Computed values

With DFT (r2SCAN), we obtain for V2Se3 in P21/m a second-order elastic constant C44 of 48.0 GPa, a second-order elastic constant C55 of 42.7 GPa, a second-order elastic constant C66 of 43.3 GPa, a second-order elastic constant C15 of -0.1 GPa, a second-order elastic constant C25 of 5.1 GPa and a second-order elastic constant C35 of 7.8 GPa.
Calculations on La2GeO4(CO3) in P-1, #2 with DFT (r2SCAN) yield a second-order elastic constant C11 of 172 GPa, a second-order elastic constant C12 of 56.3 GPa, a second-order elastic constant C13 of 58.7 GPa, a second-order elastic constant C22 of 182 GPa, a second-order elastic constant C23 of 71.9 GPa and a second-order elastic constant C33 of 175 GPa.
Calculations on Ba3Mn2MoO9 in P-3m1 with r²SCAN+U yield a second-order elastic constant C11 of 260 GPa, a second-order elastic constant C12 of 92.2 GPa, a second-order elastic constant C13 of 73.9 GPa, a second-order elastic constant C33 of 277 GPa, a second-order elastic constant C44 of 65.0 GPa and a second-order elastic constant C14 of 25.0 GPa.
Calculations on LiEu2Si3 in C2/m with DFT (r2SCAN) yield a second-order elastic constant C11 of 118 GPa, a second-order elastic constant C12 of 23.2 GPa, a second-order elastic constant C13 of 24.3 GPa, a second-order elastic constant C22 of 102 GPa, a second-order elastic constant C23 of 36.2 GPa and a second-order elastic constant C33 of 108 GPa.
With DFT (r2SCAN), we obtain for LaAuGe in P63mc, #186 a second-order elastic constant C11 of 172 GPa, a second-order elastic constant C12 of 70.1 GPa, a second-order elastic constant C13 of 58.6 GPa, a second-order elastic constant C33 of 96.1 GPa and a second-order elastic constant C44 of 42.4 GPa.
Calculations on Y3Ag4Sn2Si2 in Immm, #71 with DFT (r2SCAN) yield a second-order elastic constant C11 of 157 GPa, a second-order elastic constant C12 of 61.5 GPa, a second-order elastic constant C13 of 56.1 GPa, a second-order elastic constant C22 of 145 GPa, a second-order elastic constant C23 of 63.4 GPa and a second-order elastic constant C33 of 155 GPa.
Calculations on C12H14N4S2 in P-1, #2 with r²SCAN+rVV10 yield a second-order elastic constant C24 of -3.3 GPa, a second-order elastic constant C25 of 0.8 GPa, a second-order elastic constant C26 of -5.7 GPa, a second-order elastic constant C34 of 2.8 GPa, a second-order elastic constant C35 of 0.8 GPa and a second-order elastic constant C36 of -1.9 GPa.
With DFT (r2SCAN), we obtain for Ba3La2(CO3)5F2 in C2/m, #12 a second-order elastic constant C46 of 12.0 GPa.
Calculations on Cu3TiO4 in P2/m, #10 with r²SCAN+U yield a second-order elastic constant C44 of 21.0 GPa, a second-order elastic constant C55 of 25.4 GPa, a second-order elastic constant C66 of 37.9 GPa, a second-order elastic constant C15 of 3.7 GPa, a second-order elastic constant C25 of -9.3 GPa and a second-order elastic constant C35 of -44.2 GPa.
With DFT (r2SCAN), we obtain for Rh4Si3As in Pm, #6 a second-order elastic constant C11 of 400 GPa, a second-order elastic constant C12 of 121 GPa, a second-order elastic constant C13 of 125 GPa, a second-order elastic constant C22 of 253 GPa, a second-order elastic constant C23 of 162 GPa and a second-order elastic constant C33 of 335 GPa.
Calculations on La2Au7Al3 in P2/m, #10 with DFT (r2SCAN) yield a second-order elastic constant C46 of -2.5 GPa.
Calculations on Ca3CuON2 in P4/mmm, #123 with DFT (r2SCAN) yield a second-order elastic constant C11 of 165 GPa, a second-order elastic constant C12 of 62.3 GPa, a second-order elastic constant C13 of 51.4 GPa, a second-order elastic constant C33 of 248 GPa, a second-order elastic constant C44 of 46.4 GPa and a second-order elastic constant C66 of 66.5 GPa.
Calculations on Sc6GeSe5 in C2/m with DFT (r2SCAN) yield a second-order elastic constant C11 of 146 GPa, a second-order elastic constant C12 of 45.7 GPa, a second-order elastic constant C13 of 58.4 GPa, a second-order elastic constant C22 of 146 GPa, a second-order elastic constant C23 of 60.1 GPa and a second-order elastic constant C33 of 132 GPa.
With DFT (r2SCAN), we obtain for Ca2In2Ga in C2/m, #12 a second-order elastic constant C46 of 2.1 GPa.
With DFT (r2SCAN), we obtain for SrB2S4 in P21/c, #14 a second-order elastic constant C44 of 29.7 GPa, a second-order elastic constant C55 of 27.0 GPa, a second-order elastic constant C66 of 28.4 GPa, a second-order elastic constant C15 of -4.9 GPa, a second-order elastic constant C25 of -2.5 GPa and a second-order elastic constant C35 of -21.2 GPa.
Experimentally, Zn (P63/mmc) has a C11 of 163.7 GPa (single crystal, 300 K), a C12 of 34.2 GPa (hcp, single crystal, 298 K), a C13 of 50 GPa (hexagonal, single crystal, 298 K), a C33 of 63.5 GPa (single crystal, 300 K) and a C44 of 38.3 GPa (single crystal, 298 K, adiabatic). With DFT (r2SCAN), we obtain for hcp Zn a second-order elastic constant C11 of 201 GPa, a second-order elastic constant C12 of 49.7 GPa, a second-order elastic constant C13 of 66.8 GPa, a second-order elastic constant C33 of 67.3 GPa and a second-order elastic constant C44 of 47.0 GPa.
Calculations on Sc2Hf3Co2 in C2/m, #12 with DFT (r2SCAN) yield a second-order elastic constant C11 of 153 GPa, a second-order elastic constant C12 of 65.6 GPa, a second-order elastic constant C13 of 71.9 GPa, a second-order elastic constant C22 of 168 GPa, a second-order elastic constant C23 of 67.8 GPa and a second-order elastic constant C33 of 159 GPa.
Calculations on Rb4H2S in I41/amd, #141 with r²SCAN+rVV10 yield a second-order elastic constant C11 of 32.1 GPa, a second-order elastic constant C12 of 8.0 GPa, a second-order elastic constant C13 of 6.2 GPa, a second-order elastic constant C33 of 32.2 GPa, a second-order elastic constant C44 of 8.1 GPa and a second-order elastic constant C66 of 3.9 GPa.
Calculations on ZrMnZn11 in C2/m, #12 with DFT (r2SCAN) yield a second-order elastic constant C11 of 152 GPa, a second-order elastic constant C12 of 77.1 GPa, a second-order elastic constant C13 of 59.1 GPa, a second-order elastic constant C22 of 160 GPa, a second-order elastic constant C23 of 88.6 GPa and a second-order elastic constant C33 of 178 GPa.
Calculations on Ba8IrAu2 in C2/m, #12 with r²SCAN+rVV10 yield a second-order elastic constant C46 of 0.8 GPa.
Calculations on TiCuSiAs in P4/nmm, #129 with DFT (r2SCAN) yield a second-order elastic constant C11 of 254 GPa, a second-order elastic constant C12 of 96.5 GPa, a second-order elastic constant C13 of 84.0 GPa, a second-order elastic constant C33 of 171 GPa, a second-order elastic constant C44 of 75.3 GPa and a second-order elastic constant C66 of 105 GPa.
Calculations on Hf6ON in R-3, #148 with DFT (r2SCAN) yield a second-order elastic constant C11 of 268 GPa, a second-order elastic constant C12 of 109 GPa, a second-order elastic constant C13 of 101 GPa, a second-order elastic constant C33 of 277 GPa, a second-order elastic constant C44 of 102 GPa and a second-order elastic constant C14 of -12.9 GPa.
With DFT (r2SCAN), we obtain for Sc2MgAu2Zn2Al in P-4m2, #115 a second-order elastic constant C11 of 174 GPa, a second-order elastic constant C12 of 41.6 GPa, a second-order elastic constant C13 of 89.1 GPa, a second-order elastic constant C33 of 125 GPa, a second-order elastic constant C44 of 67.9 GPa and a second-order elastic constant C66 of 20.3 GPa.
With r²SCAN+rVV10, we obtain for C3H6AgClN4 in Pnma, #62 a second-order elastic constant C44 of 2.6 GPa, a second-order elastic constant C55 of 17.1 GPa and a second-order elastic constant C66 of 4.4 GPa.